First-principles data

Within PBEsol, the Pt_Ni defect in beta-NiC2O4 (1 of 4 replaced) (remark: not the ground state; doubtful: the moment doesn't fit the electron count, so bands are partly filled on this k-mesh) is found to have a total magnetic moment per cell of 5.588 Bohr magnetons and a maximum spin magnetic moment on a single atom of 1.514 Bohr magnetons.
The (11-20) surface of YNi2CuGa4 [R-3m] (6.1 Å film) was studied in r2SCAN, where its mean density of states in a window of roughly ±0.2 eV centred on E_F equals 0.409 states/eV per atom.
Within r2SCAN+rVV10, the (11-20) surface of CoPt2Cu [R3m] (8.0 Å film) (remark: doubtful) is found to have a degree of spin polarisation around E_F of -39.23 %.
A neutral Zr vacancy (site 1 of 2) in ZrSe2 [P63/mmc] (36-atom cell, Se-rich) was studied in MACE-MPA-0+D3(BJ) (machine-learned potential), where its ΔE_f equals 2.1 eV.
Within r2SCAN, the Hf_Ru defect in B2 VRu [Pm-3m, no. 221] (6.25% Hf doping) is found to have a unit-cell parameter a of 2.999 Å, a ⟨d⟩ from the doped site to its 8 NNs of 2.622 Å and a volume change per atom of 1.316 %.
Within HSE06, the Ga_Al defect (site 6 of 9) in Pt4Cu2Al9 [P3m1, no. 156] (1 of 27 replaced) is found to have a mean density of states in a window of roughly ±0.4 eV centred on E_F of 0.162 states/eV per atom.
Within r2SCAN, the (110) surface of CuMoO4 [Cmcm] (14.4 Å film) is found to have an ionization energy of 5.6 eV.
Within HSE06, TaNbCo3Al3 [P4mm, no. 99] is found to have a mean density of states in a window of roughly ±0.4 eV centred on E_F of 0.403 states/eV per atom, a degree of spin polarisation around E_F of -1.90 % and a maximum spin magnetic moment on a single atom of 2.047 Bohr magnetons.
Li2RaGeSe4 [I-42m] was studied in HSE06, where its volume per atom equals 27 Å³/atom.
Within PET-OMAD-S (machine-learned potential), the (001) face of Sc3Zn4Al2 [C2/m, no. 12] (slab thickness = 21.8 Å) is found to have a surface energy γ of 1.3 J/m2.
Within HSE06, the (100) face of RbLi2F3 [Immm, no. 71] (slab thickness = 3.8 Å) is found to have a mean nearest-neighbour distance of 1.964 Å, a film thickness t from the outermost nuclear positions of 2.170 Å and a closest atom–atom distance of 1.785 Å.
The Se_Sn[0] defect in LaSnSe [I4/mmm, no. 139] (30-site supercell) was studied in HSE06, where its mean density of states in a window of roughly ±0.4 eV centred on E_F equals 0.341 states/eV per atom.
Within HSE06, the (110) surface of BaCaZnAs2 [Cmc21] (4.2 Å film) is found to have an ionization energy of 3.6 eV.
Within r2SCAN, the Li_i[0] defect in Pb7S2Se3Te2 [P-1, no. 2] (28-site supercell) is found to have a greatest distance moved by any host atom of 0.376 Å.
The (110) face of Ti3Se4 [C2/m, no. 12] (slab thickness = 6.7 Å) was studied in r2SCAN, where its calculated E_g equals 0.0 eV. In the lab, bulk Ti3Se4 (C2/m) shows a band gap of 0 eV (metallic, no gap).
ordered NbMo0.5W0.5O5 [P-4m2, no. 115] was studied in WC, where its volume per atom equals 14 Å³/atom.
The (11-20) face of HfCu2 [P6/mmm, no. 191] (slab thickness = 12.7 Å) was studied in HSE03, where its calculated E_g equals 0.0 eV.
The (110) face of Pd8ZnIn2 [C2/m, no. 12] (slab thickness = 11.7 Å) was studied in WC, where its calculated E_g equals 0.0 eV.
A neutral Se interstitial in Cr3GaTiSe8 [R3m] (26-atom cell) was studied in PBEsol (remark: doubtful: the moment doesn't fit the electron count, so bands are partly filled on this k-mesh), where its mean density of states in a window of roughly ±0.4 eV centred on E_F equals 0.219 states/eV per atom, its degree of spin polarisation around E_F equals 41.44 %, its total magnetic moment per cell equals 17.56 Bohr magnetons and its maximum spin magnetic moment on a single atom equals 2.773 Bohr magnetons.
Within TM, the (10-10) surface of ZrNb2CN2 [P-3m1] (8.2 Å film) (remark: doubtful: it includes the strain energy of another functional's geometry) is found to have a surface energy γ of 2.7 J/m2.
The (100) face of Mg7InSn2 [I4/mmm, no. 139] (slab thickness = 9.6 Å) was studied in r2SCAN+D3(BJ), where its E_vac − E_F equals 3.6 eV.
Within HSE06, the Be_B defect (5-fold site) in MgB4 [Pnma, no. 62] (1 of 32 replaced) (remark: doubtful) is found to have a substitution energy E_sub of 1.9 eV.
The As_Se defect (site 4 of 4) in Ga3Se2S [P3m1, no. 156] (1 of 12 replaced) was studied in rVV10, where its substitution energy E_sub equals 1.4 eV.
K3AuSn4 [Pmmn, no. 59] was studied in LC-ωPBE, where its calculated widest gap in the density of states around E_F equals 3.940 eV and its calculated HOMO-LUMO gap equals 3.940 eV.